Computed values

When LiScIn2Br6 (Fm-3m) is calculated with r²SCAN+rVV10 with independent particles and HSE06's gap, at long wavelengths, the independent-particle birefringence Δn in the long-wavelength limit is 0.000 and the long-wavelength refractive index (IPA) is 2.12.

We ran r2SCAN on NaZr2N3 (Immm) and found that its magnetic moment per atom is 0.00 Bohr magnetons per atom.

We ran r²SCAN+rVV10 on CuZrTaS5 (Cmc21) and found that its maximum eigenvalue of the hole effective-mass tensor is 4.86 m_0, its separation ΔE between the top valence band and the next lower band at the hole band edge is 0.26 eV, its smallest vertical gap to the next band up among states near the conduction band edge is 0.00 eV, its smallest separation ΔE_min to the next band for near-edge hole states is 0.17 eV, its in-plane m*h,min is 0.20 m_0 and its maximum-to-minimum intralayer mh* ratio is 4.2.

We ran r2SCAN on Re4Tc (R-3m) (wavelength: 633, thickness: 10) and found that its smallest principal plasma frequency ħω_p is 5.21 eV, its median-to-maximum ratio of the plasma frequencies along the three principal axes is 1, its reflectance at 633 nm is 67 %, its −Re(ε)/Im(ε) at a wavelength of 633 nm is 0.39, its lightness in CIE L*a*b* colour space is 82 and its CIE a* is 5.

We ran r²SCAN's bands with HSE06's correction to the gap (with spin-orbit coupling) on ScOCl (R-3m) (temperature: 600, doping: 21) and found that its theoretical band gap (+) or band overlap (−) with spin–orbit coupling is 5.11 eV.

We ran r²SCAN+rVV10 on BiF5 (I4/m) (remark: without LO-TO splitting) and found that its maximum zone-center phonon frequency (no LO-TO splitting) is 598 cm-1. Experimentally, it has a highest zone-centre phonon of 618 cm⁻¹ (powder, 293 K, infrared spectroscopy).

We ran r2SCAN on CsInBr3 (Fm-3m) and found that its high-frequency dielectric constant ε∞ (r2SCAN) is 5.50.

We ran r²SCAN+rVV10 on Be(N3)Cl (P2/c) and found that its formation energy ΔEcp relative to the most competing phases is 298 meV per atom.

We ran DD-r²SCANH with spin-orbit coupling on La2NBr2F (Ibam) and found that its theoretical E_gap is 4.52 eV.

We ran PBEsol on CaHf(BO3)2 (R-3) and found that its heat of formation is -3.01 eV atom⁻¹.

When Sr3Ga2N4 (C2/c) is calculated with r2SCAN, the magnetic moment per atom is 0.00 Bohr magnetons per atom.

We ran evGW0 on Li6Zr2O7 (C2/c) and found that its theoretical E_gap is 6.90 eV.

We ran PBEsol, at 300 K with vibrations on LiNbB4 (P6/mmm) and found that its vibrationally corrected PBEsol equilibrium volume at room temperature is 9.30 Å3/atom.

We ran r2SCAN on LiCo4AlO8 (F-43m) and found that its ρ is 5.29 g/cm³, its formation energy ΔEcp relative to the most competing phases is -5 meV per atom and its E_coh is 5.16 eV atom⁻¹.

When BaPdO2 (P4/mmm) is calculated with r2SCAN, the ρ is 7.20 g/cm³, the E_coh is 4.71 eV atom⁻¹ and the DOS at EF is 0.382 per eV per atom.

We ran r²SCAN+rVV10, harmonic on ordered Na0.5Li0.5Cl (P4/mmm) and found that its minimum optical phonon frequency at q = 0 (r2SCAN, imaginary given as negative) is 76 cm-1, its maximum Γ-point phonon frequency ω_max (r²SCAN, no non-analytic term correction) is 255 cm-1, its lowest phonon frequency at cell-doubling wave vectors from r2SCAN (negative values denote imaginary modes) is 49 cm-1, its largest imaginary phonon frequency (r2SCAN, given as negative, 0 if none) is 0 cm-1, its maximum phonon frequency (r2SCAN) is 331 cm-1 and its r²SCAN mean phonon frequency is 163 cm-1.

When TlI3 (C2/m) is calculated with an optimally tuned hybrid (PBE-based, with a spin-orbit correction), the theoretical direct–fundamental bandgap difference (optimally tuned hybrid functional) is 0.04 eV.

We ran an independent-particle absorption spectrum (r²SCAN, shifted to HSE06's gap) on Cs2OsWO8 (I-42m) (gap: HSE06, wavelength: 589, thickness: 500) and found that its theoretical offset of the absorption edge above Eg is 0.01 eV and its polarization-dependent absorption edge shift is 0.01 eV.

When RaPbBr4 (P4/mmm) is calculated with HSE06, the theoretical Eg (direct) is 3.67 eV.

We ran r²SCAN+rVV10 on LiCl3·2H2O (P2/m) (remark: without LO-TO splitting) and found that its maximum zone-center phonon frequency (no LO-TO splitting) is 3698 cm-1.

When TiGeO3 (R-3) is calculated with r²SCAN with independent particles and HSE06's gap, at 589 nm, the birefringence at 589 nm (if below the direct band gap) is 0.217 and the n at 589 nm (for ħω < direct Eg) is 2.42.

We ran r²SCAN+rVV10 on RbYHgS3 (P21/m) and found that its magnetic moment per atom is 0.00 Bohr magnetons per atom.

We ran HSE06 on KHgScSe3 (Cmcm) and found that its theoretical E_gap is 2.15 eV.

We ran r²SCAN, for the best-conducting or the mean polarisation on CuS (P-6m2) and found that its lowest plasmon energy ħω_p (highest-conductivity or averaged polarization) is 1.71 eV.